Computed values

Y3GaO6 [Cmc2_1] (at 2.5 GPa) was studied in HSE06, where its photon energy at which the absorption coefficient reaches 10 μm⁻¹ equals 6.357 eV, its R(589 nm) equals 9.855 %, its refractive index at a wavelength of 589 nm equals 1.915, its k at 589 nm equals 0.000, its refractive index at a wavelength of 193 nm equals 2.395 and its k at 193 nm equals 0.168. C10H2F4O2Te [P-1] was studied in GAM (remark: doubtful), where its hole effective mass (harmonic mean over directions) equals 7.200 m0. Within rVV10, fcc Ar [Fm-3m] (remark: doubtful) is found to have a hole effective mass (harmonic mean over directions) of 2.250 m0. As measured, unstrained In3S4 (Fd-3m) has a volume of 22.02 Å³/atom (diffraction). In3S4 [Fd-3m] (-0.5% uniaxial strain along [001]) was studied in PBEsol, where its average volume per atom equals 24 Å³/atom. Within r2SCAN, Sr3W2N6 [I4/mmm] is found to have an average volume per atom of 15 Å³/atom. In experiments on unstrained SnO2 (rutile, P42/mnm), the electron mass is 0.24 m_e. alpha-PbO2-type SnO2 (-4.5% biaxial strain in the (100) plane, other dimensions held) was studied in HSE06, where its me* equals 0.25 m0. Sr2ScO3F [P4/nmm] was studied in SevenNet-l3i5 (machine-learned potential), where its lowest zone-center optical phonon frequency (negative if imaginary) equals 28.32 cm⁻¹. TiNBr [R-3m] (+1.5% biaxial strain in the (0001) plane) was studied in r2SCAN+D3(BJ), where its me* equals 1.31 m0.